{"formula": "C₄Ti₂VW", "case": "(112̄0)-oriented film, ca. 8 Å thick, outermost titanium exchanged for tantalum", "xc": "GGA-PBEsol", "calculated energy band gap [eV]": 0.0}
{"formula": "Cu₄Pd₅V", "sg": "P4/mmm", "case": "(1 1 0) facet, 8.5 Å slab", "xc": "LDA", "calculated energy band gap [eV]": 0.0}
{"formula": "Ag2SnTe3", "sg": "Fdd2", "xc": "HSE", "calculated energy band gap [eV]": 0.2, "experimental value": "Ag2SnTe3 (phase not stated): band gap 0.08 eV (electrical)"}
{"formula": "Mn2FeGa", "sg": "Fm-3m", "case": "(110) surface, 6.1 Å film", "xc": "HSE12", "calculated energy band gap [eV]": 0.0}
{"formula": "L12 Fe3Ga", "sg": "Pm-3m", "case": "(311) surface, 4.3 Å film", "xc": "HSE", "calculated energy band gap [eV]": 0.0}
{"formula": "CGeLaSiTa₂", "sg": "P4mm", "xc": "HSE", "calculated energy band gap [eV]": 0.0}
{"formula": "Rh₅V₄", "case": "(100)-oriented film, parent-cubic {110} orientation, thickness of about 8 Å, with replacement of the outermost rhodium by ruthenium", "xc": "HSE", "calculated energy band gap [eV]": 0.0}
{"formula": "ZrAuZn2", "sg": "F-43m", "case": "(110) surface, 4.5 Å film", "xc": "GGA-PBEsol", "calculated energy band gap [eV]": 0.0}
{"formula": "I₄MoOTl", "sg": "C2", "case": "free-standing 2D crystal, 3 monolayers", "xc": "LDA", "remark": "not the ground state", "calculated energy band gap [eV]": 0.0}
{"formula": "Fe₂Pt₃V", "case": "(110)-oriented film, ~8 Å thick ({110} of the parent tetragonal lattice)", "xc": "BEEF-vdW", "calculated energy band gap [eV]": 0.0}
{"formula": "tetrataenite (FeNi)", "xc": "WC", "calculated energy band gap [eV]": 0.0}
{"formula": "N₂OZr₂", "sg": "C2/m", "case": "(0 1 0) facet, 4.3 Å slab", "xc": "r²SCAN+D3(BJ)-ATM", "calculated energy band gap [eV]": 2.7}
{"formula": "Ag₂KSbSe₄", "sg": "I4̄2m", "case": "(1 0 0) facet, 10.5 Å slab", "xc": "r²SCAN", "remark": "doubtful: the cells may differ in a second way, such as a distortion that only some of them made, so their differences needn't come from the stated change", "calculated energy band gap [eV]": 0.9}
{"formula": "Ag₂CdGeSTe₃", "sg": "Ama2", "xc": "GGA-PBEsol", "calculated energy band gap [eV]": 0.0}
{"formula": "AlIr₇", "sg": "Immm", "xc": "r²SCAN", "calculated energy band gap [eV]": 0.0}
{"formula": "Hf2N2Se", "sg": "P63/mmc", "case": "(11-20) surface, 7.2 Å film", "xc": "HSE", "calculated energy band gap [eV]": 2.5}
{"formula": "AuInSn", "sg": "F4̄3m", "case": "(1 1 0) facet, 4.7 Å slab", "xc": "r²SCAN", "calculated energy band gap [eV]": 0.0}
{"formula": "Ba4GeBr4", "sg": "C2/m", "case": "(110) surface, 13.5 Å film", "xc": "rev-vdW-DF2", "calculated energy band gap [eV]": 0.5}
{"formula": "Fe₃Ga₂", "case": "(101̄1)-oriented film, slab thickness of about 8 Å", "xc": "HSE", "calculated energy band gap [eV]": 0.0}
{"formula": "ordered AlAs₀.₄Sb₀.₆", "sg": "Cm", "case": "(0 1 0) facet, 4.2 Å slab", "xc": "HSE12s", "calculated energy band gap [eV]": 2.2}
{"formula": "Ge₃Nb₅Ti", "sg": "R3", "xc": "HSE", "calculated energy band gap [eV]": 0.0}
{"formula": "CoNiW₂", "sg": "C2/m", "case": "(0 1 0) facet, 8.3 Å slab", "xc": "HISS", "calculated energy band gap [eV]": 0.0}
{"formula": "Y3CBi", "sg": "P63/mmc", "xc": "HSE", "calculated energy band gap [eV]": 0.0}
{"formula": "La2IrGe", "case": "(100) film, about 11 Å thick (on the ordered crystal's own axes), with Y for the outermost La", "xc": "HSE", "calculated energy band gap [eV]": 0.0}
{"formula": "IrNi₃Se₈", "sg": "P3̄m1", "case": "free-standing 2D crystal, 3 monolayers", "xc": "r²SCAN+rVV10", "calculated energy band gap [eV]": 0.0}
{"formula": "CaIn₄Ir", "sg": "Pmma", "case": "(0 0 1) facet, 7.4 Å slab", "xc": "GGA-PBEsol", "calculated energy band gap [eV]": 0.0}
{"formula": "Cu₂Pd₃", "sg": "P4/mmm", "case": "(1 0 1) facet, 10.8 Å slab", "xc": "HSEsol", "calculated energy band gap [eV]": 0.0}
{"formula": "ordered HfS₀.₂Se₁.₈", "sg": "Cm", "case": "free-standing 2D crystal, 2 monolayers", "xc": "HSE06+D3(BJ)", "calculated energy band gap [eV]": 1.3}
{"formula": "BBrMg₂N₂", "sg": "C2/c", "xc": "HSE12s", "calculated energy band gap [eV]": 4.7}
{"formula": "BaIn₂O₄", "sg": "R3̄m", "xc": "HSE", "calculated energy band gap [eV]": 2.3, "experimental value": "BaIn2O4 (monoclinic, P21/c): band gap 2.8 eV (powder, diffuse reflectance)"}
{"formula": "Al₄As₃GaP₂", "sg": "I4̄m2", "case": "(1 0 0) facet, 7.9 Å slab", "xc": "GGA-PBEsol", "calculated energy band gap [eV]": 1.1}
{"formula": "C₅Ta₃V₂", "case": "(100)-oriented film, ~9 Å thick ({211} of the parent cubic lattice)", "xc": "HSE", "calculated energy band gap [eV]": 0.0}